Computed values

Rh(CO2)(CO3) [P-1] was studied in r2SCAN+rVV10, where its net magnetization equals 0.0 μB/atom.
Within r2SCAN+rVV10, ScTaO3S [C2/m] is found to have a computed smallest direct band-gap energy Eg,dir of 2.64 eV.
LiNbFe2P2 [P4mm] was studied in r²SCAN, where its largest site-resolved magnetic moment equals 2.31 μ_B, its μ_0M_s equals 0.61 T, its magnitude of the spin polarization at the Fermi level equals 19 % and its min(E_non-FM) − EFM equals 59 meV per magnetic atom.
ZrVFe4 [F-43m] (double counting: fixed, bands: pbesol, kelvin: 600) was studied in PBEsol+DMFT at 600 K with a fixed double counting, paramagnetic, where its computed paramagnetic-phase band gap from dynamical mean-field theory equals 0.0 eV, its ratio of the DMFT effective mass to the band mass equals 2.23, its γ per formula unit (DMFT) equals 64.7 mJ/(mol K²), its max. long-lived local moment mz (DMFT, PM phase) equals 0.98 μ_B and its largest instantaneous local magnetic moment along one axis from DMFT equals 2.19 μ_B.
Bi2O2(SeO3) [P1] (no spin) was studied in r2SCAN+rVV10, where its density ρ equals 8.09 g/cm^3 and its crystal binding energy relative to isolated atoms equals 3.97 eV/atom.
VFe [I4/mcm] was studied in GGA-PBEsol, where its bulk modulus B0 equals 225 GPa. Experimentally, VFe (Pm-3m) has a bulk modulus of 176 GPa (ultrasonic pulse-echo).
Within r²SCAN, CrCu11 [P2/c] is found to have a density ρ of 8.90 g/cm^3, an energy relative to the most stable decomposition products of 49 meV per atom, a crystal binding energy relative to isolated atoms of 3.81 eV/atom and a density of states at the Fermi level of 0.31 per eV per atom.
NaTcO(AsO4) [C2/c] was studied in HSE, where its largest site-resolved magnetic moment equals 1.51 μ_B, its μ_0M_s equals 0.00 T and its min(E_non-FM) − EFM equals -206 meV per magnetic atom.
SiOI2 [Pna21] was studied in diffusion Monte Carlo on cohesion (with LDA's fixed nodes, against r2SCAN), where its DMC correction to E_coh equals 0.08 eV/atom.
InMoO6 [C2/m] was studied in r2SCAN+rVV10, where its atomic volume equals 15 Å3/atom.
CuAsSe2 [P3m1] was studied in r2SCAN+rVV10, where its density ρ equals 5.92 g/cm^3 and its crystal binding energy relative to isolated atoms equals 3.24 eV/atom.
MgB2O4 [I-4] was studied in r²SCAN, where its modulus of rigidity (G) equals 101 GPa and its tensile modulus equals 255 GPa.
CrFe3As3 [P21/m] was studied in r2SCAN+rVV10, where its atomic volume equals 15 Å3/atom.
Within r2SCAN+U, Mn3FeRuW3O16 [C2] is found to have a bulk modulus B0 of 155 GPa.
NbFe2B4 [Immm] was studied in r²SCAN, where its magnetization μ_0M (r2SCAN) equals 0.00 T.
AuGaSiF6 [P2] was studied in r²SCAN, where its atomic volume equals 16 Å3/atom.
Within r²SCAN, Sn5Si [R-3m] is found to have an atomic volume of 26 Å3/atom.
Within r²SCAN, NaLi4Sc6Cr3O6(CO3)10 [P1] is found to have an enthalpy of formation of -2.3 eV/atom.
Within r²SCAN, Zn3(PO4)2 [P-1] is found to have a modulus of rigidity (G) of 40 GPa and a tensile modulus of 105 GPa.
Within r²SCAN, LiY2CoC2 [P42/mnm] is found to have an atomic volume of 16 Å3/atom.
Within r²SCAN, Mn2FeS3 [P63/mcm] is found to have a net magnetization of 0.0 μB/atom.
Within r2SCAN+U, Cr4BO8 [Pnma] (remark: the magnetic order is undecided) is found to have a largest site-resolved magnetic moment of 2.34 μ_B, a μ_0M_s of 1.06 T, a magnitude of the spin polarization at the Fermi level of 100 % and a min(E_non-FM) − EFM of 2 meV per magnetic atom.
Within r2SCAN+rVV10, 1T-CoTe2 is found to have a net magnetization of 0.0 μB/atom.
La3YO6 [R-3] was studied in r²SCAN, where its atomic volume equals 17 Å3/atom.
andalusite-type Al2GeO5 was studied in r2SCAN+rVV10, where its atomic volume equals 11 Å3/atom.
HfTaN3 [C2/m] was studied in r²SCAN, where its atomic volume equals 14 Å3/atom.
Ti2NiB2 [Cmmm] (compare: mixture) was studied in PBEsol against the same mixture relaxed again, where its energy above the competing phase assemblage at the GGA-PBEsol level equals 22 meV per atom.
Within r²SCAN, Ag2TaSbO6 [Imm2] is found to have an enthalpy of formation of -1.7 eV/atom.
Within G0W0 with the Bethe-Salpeter equation (from r2SCAN), AlVO4 [I-4] is found to have an energy of the lowest-lying direct excitonic state at the G₀W₀+BSE level of 3.75 eV and a computed exciton binding energy Eb accounted for in the optical band gap of 2.96 eV.
Within r²SCAN, InMo2N3 [P-6m2] is found to have a net magnetization of 0.0 μB/atom.
MnZrO3 [Ibca] was studied in PBEsol+DMFT at 600 K, where its magnetic-ion share of the DMFT DOS at the gap edge where that share is smaller (0 if gapless or if a wide band sets the gap) equals 1 % and its mean long-time local moment on manganese in dynamical mean-field theory equals 4.84 μ_B.
Al2MoSe4 [R-3] was studied in PET-MAD, harmonic, on a structure that the potential relaxed and DFT didn't, where its lowest zone-center optical phonon frequency (MLIP, imaginary shown as negative) equals 22 cm⁻¹, its ML-potential frequency of the top Gamma-point phonon excluding the LO shift equals 402 cm⁻¹, its imaginary soft-mode frequency from an ML potential (most negative value, 0 if none) equals 0 cm⁻¹, its maximum phonon frequency (machine-learning potential) equals 402 cm⁻¹, its ⟨ωph⟩ (ML potential) equals 194 cm⁻¹ and its upper edge divided by lower edge of the lowest-frequency gap in the phonon spectrum computed with a machine-learning force field (1 without a gap) equals 1.08.